DFT results

TiNb2CN2 (Cm) / HSE06 / N(E) within ~0.2 eV of EF: 0.332 states/eV per atom
NaIn2I3 (Immm), -1.5% biaxial strain in the (010) plane / PBE0+SOC / calculated minimum direct band gap: 2.929 eV
Cu3Ag (I4/mmm) / PBEsol / electron-phonon resistivity at 300 K: 2.1 μΩ-cm
Sr2Hf3O8 (C2/m) / SOGGA (remark: doubtful: it includes the strain energy of another functional's geometry) / formation energy: -3.41 eV atom⁻¹
K2PbBr4 (C2/m) / r²SCANh / calculated minimum direct band gap: 3.987 eV
CaMnSe2O8 (C2/m), on the lattice of CaMnS2O8 / PBEsol (remark: without LO-TO splitting) / maximum zone-center phonon frequency (no LO-TO splitting): 921 cm-1
YOs2Al2B (P4/mmm) / optB88-vdW / wavenumber of the lowest-lying optical phonon at the Brillouin zone centre (negative if imaginary): 57.27 cm-1
MgScNi (I4mm) / r2SCAN / wavenumber of the lowest-lying optical phonon at the Brillouin zone centre (negative if imaginary): 180.4 cm-1 / phonon-limited basal-plane resistivity at 300 K: 17.07 μΩ-cm / phonon resistivity ρph parallel to c at T = 300 K: 17.76 μΩ-cm / electron-phonon interaction constant lambda: 0.330 / electronic mean free path ℓ at 300 K: 8.020 nm
B4NP3 (P3m1) / PBEsol / second-order elastic constant C13: 45.01 GPa / second-order elastic constant C33: 543.3 GPa / second-order elastic constant C44: 132.3 GPa / Voigt-Reuss-Hill Poisson ratio ν_VRH: 0.203 / HV (empirical estimate): 21.19 GPa / longitudinal wave velocity of the polycrystalline aggregate: 11.09 km/s
Cd4SSeTe2 (R3m), -0.5% equibiaxial strain in (0001) / LDA / energy difference ΔE with respect to the unstrained lattice: 0.387 meV/atom / avg. in-plane stress (+ = tension): -0.419 GPa
Ca2AgAl7 (P-4m2), keeping the La2AgAl7 lattice / OFR2 / N(E) within ~0.2 eV of EF: 0.255 states/eV per atom
BN (Fmm2), +2% biaxial strain in the (010) plane, other dimensions held / DD-PBE0 / calculated minimum direct band gap: 6.386 eV; vs measured: BN (hexagonal (h-BN), P63/mmc): smallest direct gap 6.4 eV (film, 300 K, photocurrent spectroscopy)
Pd2Ni4Zn5Cd (I4/mmm) / r²SCAN+rVV10 / formation energy: -0.29 eV atom⁻¹
In2CdF4 (I4/mmm), +2.4% equibiaxial strain in (001) / MS-PBEl / calculated Eg: 0.95 eV
TiNbVN3 (Cm) / PBEsol+DMFT / largest long-lived d-shell local moment in the paramagnetic state: 0.302 μB / instantaneous d-shell moment (maximum over sites): 1.707 μB / quasiparticle mass enhancement: 1.282
RhCu2 (Fd-3m) / MS2 (remark: doubtful: it includes the strain energy of another functional's geometry) / formation energy: 0.14 eV atom⁻¹
Sr3CaS4 (Pm-3m) / SG4 / effective mass of electrons: 0.40 m0
CsY2TlSe4 (P-6m2) / B3PW91 / V/N: 31.0 A^3/atom
WPdPt (Cmcm), +3.6% equibiaxial strain in (100) / PBEsol / N(E) within ~0.2 eV of EF: 0.635 states/eV per atom / energy difference ΔE with respect to the unstrained lattice: 65.68 meV/atom / avg. in-plane stress (+ = tension): 18.58 GPa
LiSeO3F (C2/m) / r²SCAN+D4 / calculated Eg: 4.55 eV
Mo2Si3C5 (R3m), +1% equibiaxial strain in (0001) / PBEsol / wavenumber of the lowest-lying optical phonon at the Brillouin zone centre (negative if imaginary): 72.13 cm-1
Ti6N (P-31m), +1% equibiaxial strain in (0001) / PET-OMat-S (machine-learned potential) / energy difference ΔE with respect to the unstrained lattice: 2.296 meV/atom / avg. in-plane stress (+ = tension): 2.338 GPa
Ti2V (P-3m1) / LDA / N(E) within ~0.2 eV of EF: 1.793 states/eV per atom / average vF: 2.358 10⁵ m/s
CsMgAgTe2 (Cmme) / SevenNet-0 (machine-learned potential) / G_VRH: 4.50 GPa / VRH Young's modulus: 11.87 GPa / Voigt-Reuss-Hill Poisson ratio ν_VRH: 0.319 / longitudinal wave velocity of the polycrystalline aggregate: 1.939 km/s / isotropic aggregate VS: 1.000 km/s / Debye temperature from elastic constants: 98.79 K
CaAg2SiSTe3 (Cm) / r²SCAN+D3(BJ)-ATM / wavenumber of the lowest-lying optical phonon at the Brillouin zone centre (negative if imaginary): 10.80 cm-1 / average ε∞: 7.412 / direction-averaged n(0): 2.722
WIr (P4/nmm) / PBEsol / ρ_calc: 20.97 g/cm^3 / mean nearest-neighbour (NN) spacing: 2.697 Å / lattice parameter a: 3.856 Å / lattice parameter c: 8.012 Å / mean bond length between the Ir site and its 12 nearest neighbours: 2.746 Å
RbMgSbI6 (P312) / PET-OMat-S (machine-learned potential) (remark: without LO-TO splitting) / maximum zone-center phonon frequency (no LO-TO splitting): 202 cm-1
ZrNbRu2 (P4/mmm) / LDA / V/N: 15.9 A^3/atom
Hf2TaCN (R3m) / PBEsol / ab-plane ρ × λ: 30.39 10⁻¹⁶ Ω m² / ρ × λ parallel to the c axis: 19.55 10⁻¹⁶ Ω m² / Voigt-Reuss-Hill Poisson ratio ν_VRH: 0.241 / longitudinal wave velocity of the polycrystalline aggregate: 5.580 km/s / isotropic aggregate VS: 3.258 km/s / Debye temperature from elastic constants: 453.3 K
InTaF6 (R-3m) / CAM-B3LYP+SOC / calculated Eg: 7.82 eV
Nb8Cu2AlIn (P422) / HSE06 / V/N: 17.1 A^3/atom
ditantalum silicide (I4/mcm), +1.5% equibiaxial strain in (001) / PBEsol+SOC / N(E) within ~0.2 eV of EF: 0.448 states/eV per atom